Formula; Symmetry; Case; Functional; Volume [Å³/atom]; experimental value
Sr2ZrNbO6; Fm-3m; -; HSE06; 13.6; -
alpha-TiAu; -; biaxial ε∥ = -2%, (001) plane; rSCAN; 16.7; unstrained TiAu (Pm-3m): volume = 17.23 Å³/atom (diffraction)